| crystal | space group | case | functional | remark | volume [Å³/atom] | experiment |
|---|---|---|---|---|---|---|
| SnSi<sub>2</sub>O<sub>6</sub> | C222 | pressure: 4 GPa | DFT (PBE) | - | 15.9 | - |
| ThGa | Pnma | - | DFT (r2SCAN) | - | 25.7 | volume 25.58 Å³/atom (diffraction) |
| TiMoCo4 | F-43m | - | SevenNet-l3i5 (machine-learned potential) | - | 12.2 | - |
| NiCu2Zn | P4/mmm | +1.5% uniaxial strain along [001] | PET-OMAD-S (machine-learned potential) | - | 11.4 | unstrained NiCu2Zn (P4/mmm): volume 12.01 Å³/atom (diffraction) |
| ordered SnSe<sub>0.5</sub>Te<sub>1.5</sub> | P3m1 | - | rev-vdW-DF2 | - | 30.6 | - |
| Ge<sub>2</sub>Y<sub>2</sub>Te<sub>5</sub> | P-3m1 | - | rVV10 | - | 32.2 | - |
| CuAlSn<sub>2</sub>O<sub>6</sub> | R3 | - | DFT (PBEsol) | - | 10.9 | - |
| In (indium metal) | I4/mmm | - | DFT (LDA) | - | 24.6 | volume 26.14 Å³/atom (diffraction) |
| Sr<sub>2</sub>RuNbO<sub>6</sub> | P4/mmm | - | DFT (PBE) | - | 13.0 | - |
| PbCaZr<sub>2</sub>O<sub>6</sub> | P4/mmm | - | DFT (r2SCAN) | - | 14.2 | - |
| TaTi<sub>3</sub>Si<sub>2</sub>Ge<sub>2</sub> | Pmmm | - | PET-OMat-S (machine-learned potential) | - | 15.8 | - |
| Al (aluminium) | R-3c | - | DFT (r2SCAN) | - | 16.3 | Al (Fm-3m): volume 16.60 Å³/atom (diffraction) |
| ordered Mg<sub>0.5</sub>Zn<sub>0.5</sub>O | P-4m2 | -0.5% biaxial strain parallel to (001) | DFT (LDA) | - | 11.5 | - |
| rhombohedral tetraaluminium tricarbide | - | +1.5% biaxial strain parallel to (0001) | DFT (LDA) | - | 11.3 | unstrained Al4C3 (R-3m): volume 11.42 Å³/atom (diffraction) |
| wurtzite boron nitride | - | -2% biaxial strain parallel to (11-20) | PET-OMat-S (machine-learned potential) | - | 5.8 | unstrained BN (F-43m): volume 5.91 Å³/atom (diffraction) |
| NiCuAl2 | P3m1 | - | SevenNet-0 (machine-learned potential) | - | 13.5 | - |
| SnSi2Ge3 | P3m1 | - | DFT (PBEsol) | - | 23.7 | - |
| ordered Sn<sub>0.125</sub>Si<sub>0.875</sub> | Amm2 | -2% biaxial strain parallel to (001) | DFT (PBEsol) | - | 21.1 | - |
| TiNbW₂Co₈ | #156 | +0.75% (112̄0) biaxial strain | PET-OMat-S (machine-learned potential) | - | 12.3 | - |
| TiReS3Se | P3m1 | - | PBE+D3(BJ) | - | 18.5 | - |
| AuGaO2 | P4mm | - | DFT (LDA) | - | 12.2 | - |
| rock-salt zirconium(III) nitride | Fm-3m | +3% biaxial strain parallel to (001) | RPBE | - | 12.8 | unstrained ZrN (Fm-3m): volume 11.99 Å³/atom (diffraction) |
| IrCu<sub>5</sub> | R-3m | - | DFT (PBE) | - | 13.3 | - |
| TiS<sub>2</sub> (titanium disulphide) | P4<sub>2</sub>/nmc | - | GFN1-xTB (tight binding) | doubtful | 17.1 | TiS2 (C2/m): volume 39.12 Å³/atom (diffraction) |